First-principles data

Task: estimate the MACE-MPA-0 (machine-learned potential) result for LiNi4Sb2 (R-3m, rhombohedral).
Answer: elastic modulus C11 142.9 GPa, elastic modulus C12 83.92 GPa, elastic modulus C13 47.38 GPa, elastic modulus C33 79.34 GPa and elastic modulus C44 15.67 GPa

Q: What does DFT (r2SCAN) give for InFeIr2 (Fm-3m, cubic)?
A: The magnetic moment is 1.15 μB per atom.

Q: What does rev-vdW-DF2 give for Y2Pt3PdCd2 (P3m1, trigonal) (remark: doubtful: it includes the strain energy of another functional's geometry)?
A: The ΔHf is -0.83 eV atom⁻¹.

Q: What does hybrid DFT (HSE06) give for RbBaCl3 (P4/mbm, tetragonal)?
A: The CBM effective mass is 0.47 m₀.

Task: estimate the WC result for Hf2ZrSnO8 (P-42m, tetragonal) (remark: doubtful: it includes the strain energy of another functional's geometry).
Answer: ΔHf -3.25 eV atom⁻¹

Q: What does RS-DDH give for Ca5Bi2O2 (P4/mmm, tetragonal) (under biaxial strain of +1.2% in the (001) plane)?
A: The calculated Eg (direct) is 1.331 eV and the median energy of optical transitions is 4.283 eV.

Task: estimate the rMS-RPBEl result for Ni5GaAs (P4/mmm, tetragonal) (cell parameters taken from Ni5MgAs).
Answer: mean density of states in a window of roughly ±0.2 eV centred on EF 0.283 states/eV per atom

Task: estimate the DFT (r2SCAN) result for Ag3BiSe4 (Amm2, orthorhombic).
Answer: volume per atom 26.2 Å³ per atom

Q: What does DFT (PBEsol) give for Zn2SiAs3 (Cm, monoclinic) (remark: doubtful: it relaxed to a cell whose proportions differ from the given one's by over 8%)?
A: The volume per atom is 21.3 Å³ per atom.

Task: estimate the MACE-MPA-0 (machine-learned potential) result for VCd3 (Pm-3m, cubic) (-1.5% axial strain in the [110] direction) (remark: not the ground state).
Answer: energy difference ΔE with respect to the unstrained lattice 1.009 meV per atom and uniaxial tensile stress (negative in compression) -1.125 GPa

Q: What does DFT (r2SCAN) give for Nb2Se3 (P21/m, monoclinic) (under biaxial strain of +2.4% in the (100) plane)?
A: The mean density of states in a window of roughly ±0.2 eV centred on EF is 0.494 states/eV per atom, the energy difference ΔE with respect to the unstrained lattice is 10.55 meV per atom and the half-trace of the in-plane stress tensor (compression negative) is 3.220 GPa.

Task: estimate the DFT (r2SCAN) result for UNi4Al (F-43m, cubic) (under biaxial strain of +2% in the (001) plane).
Answer: calculated band gap Eg 0.00 eV

Task: estimate the DFT (r2SCAN) result for Ir6NiRu (Cmmm, orthorhombic) (under biaxial strain of +2.4% in the (001) plane).
Answer: volume per atom 14.3 Å³ per atom

Q: What does MACE-MPA-0 (machine-learned potential) give for Ru2CuAl (P2/m, monoclinic) (remark: without LO-TO splitting)?
A: The maximum zone-center phonon frequency (no LO-TO splitting) is 300 cm-1.

Task: estimate the BLYP result for hexagonal YSi2.
Answer: mean density of states in a window of roughly ±0.2 eV centred on EF 0.610 states/eV per atom and average band velocity magnitude at EF 6.613 10⁵ m/s

Q: What does HISS give for La2Pd2O7 (Fd-3m, cubic) (cell parameters taken from La2Ni2O7)?
A: The calculated band gap Eg is 3.11 eV.

Task: estimate the PET-MAD-S 1.6 (machine-learned potential) result for In5P4Sb (I-4m2, tetragonal) (+0.75% axial strain in the [001] direction).
Answer: volume per atom 27.4 Å³ per atom

Task: estimate the hybrid DFT (HSE06) result for Hf2TaZrS8 (P3m1, trigonal) (remark: doubtful: it includes the strain energy of another functional's geometry).
Answer: ΔHf -1.56 eV atom⁻¹

Task: estimate the DFT-LDA result for BaPbAu2As2 (P-3m1, trigonal).
Answer: mean density of states in a window of roughly ±0.2 eV centred on EF 0.174 states/eV per atom

Q: What does hybrid DFT (HSE06) give for Pt2NiAgAl8 (P2/m, monoclinic) (remark: doubtful: it includes the strain energy of another functional's geometry)?
A: The ΔHf is -0.45 eV atom⁻¹.

In experiments on unstrained Nb3Sn (Pm-3n), the volume is 18.42 Å³/atom (diffraction).
Q: What does DFT (r2SCAN) give for A15 Nb3Sn (Pm-3n) (+1.6% uniaxial strain along [001])?
A: The volume per atom is 18.7 Å³ per atom.

Q: What does r²SCAN+D3(BJ) give for Nb3Se2 (I4/mmm) (+1% biaxial strain in the (001) plane)?
A: The mean density of states in a window of roughly ±0.2 eV centred on EF is 0.408 states/eV per atom, the energy difference ΔE with respect to the unstrained lattice is 4.127 meV per atom and the half-trace of the in-plane stress tensor (compression negative) is 3.670 GPa.

Q: What does DFT (PBEsol) give for Ba2Sr2TiGeS8 (Pm, monoclinic)?
A: The ΔHf is -1.67 eV atom⁻¹.

In the lab, unstrained CdTiO3 (Pnma) shows a band gap of 2.8 eV (powder, diffuse reflectance).
Task: estimate the GW (G0W0 from PBE) result for perovskite CdTiO3 (Pnma, orthorhombic) (+1.6% axial strain in the [001] direction).
Answer: calculated Eg (direct) 3.539 eV and median energy of optical transitions 6.703 eV

Task: estimate the DFT-LDA result for rutile-type TaO2.
Answer: mean density of states in a window of roughly ±0.2 eV centred on EF 0.402 states/eV per atom

Q: What does PET-MAD-S 1.6 (machine-learned potential) give for ZrV2C2 (Immm, orthorhombic)?
A: The modulus of rigidity (Hill average) is 105.1 GPa, the Young's modulus (Voigt–Reuss–Hill average) is 263.1 GPa, the isotropic Poisson ratio (VRH) is 0.252, the polycrystalline P-wave velocity is 7.424 km/s, the transverse sound velocity vt of the polycrystalline aggregate is 4.275 km/s and the ΘD (elastic) is 608.3 K.

In the lab, C (Fd-3m) shows a volume of 5.67 Å³/atom (diffraction).
Task: estimate the HSE06+D3(BJ) result for C (I4/mmm, tetragonal).
Answer: volume per atom 7.0 Å³ per atom

Task: estimate the DFT (r2SCAN) result for Fe2Pd6CuAg (Cm).
Answer: volume per atom 14.4 Å³ per atom

Q: What does DFT-LDA give for SrAuO2 (C2/m, monoclinic) (-1.5% axial strain in the [010] direction)?
A: The calculated band gap Eg is 1.48 eV.

Task: estimate the DFT (r2SCAN) result for Au2ZnGeSe4 (Pmn21, orthorhombic).
Answer: ΔHf -0.27 eV atom⁻¹

Q: What does DFT (PBEsol) give for MgNbPt2 (P4/mmm)?
A: The ΔHf is -0.76 eV atom⁻¹.

Q: What does hybrid DFT (HSE06) give for Sc3AsSeS (Imm2, orthorhombic) (under biaxial strain of -1% in the (001) plane)?
A: The calculated band gap Eg is 0.00 eV.